Computed values

Crystal & Space group & Method & Remark & Result & experiment \\
\hline
HoMn4As12 & Im-3 & GGA-PBE & - & volume per atom 18 Å³/atom & - \\
Ba3Cr4O9 & R-3 & PBE+U & - & ΔHf -2.5 eV/atom & - \\
WC-type TaN & - & r²SCAN & - & lowest zone-center optical phonon frequency (negative if imaginary) 530.5 cm-1 & - \\
SnSiO4 & F-43m & GGA-PBEsol & without LO-TO splitting & highest optical phonon frequency at Γ 1080 cm-1 & - \\
CaCu5-type LaCo5 & P6/mmm & GGA-PBEsol & - & DOS within ~0.2 eV of EF 1.651 states/eV per atom; spin polarization near the Fermi level -80.43 %; largest local spin magnetic moment μ_spin 1.581 Bohr magnetons & ordered moment = 1.6 μB (for Co, 293 K, time-of-flight neutron powder diffraction) \\
SiO2 & C222_1 & r²SCAN & - & calculated smallest valence-to-conduction band gap at the same k-point 6.320 eV & SiO2 (P42/mnm): optical gap = 8.75 eV (single crystal, 290 K, optical absorption threshold) \\
Ag4LiF5 & R-3m & SevenNet-0 (machine-learned potential) & doubtful: it relaxed to a cell whose proportions differ from the given one's by over 8%; without LO-TO splitting & highest optical phonon frequency at Γ 335 cm-1 & - \\
Sn5Ge4Si & Cm & LDA & - & transverse sound velocity vt of the polycrystalline aggregate 2.590 km s⁻¹; elastic-constant Debye temperature TD 285.5 K & - \\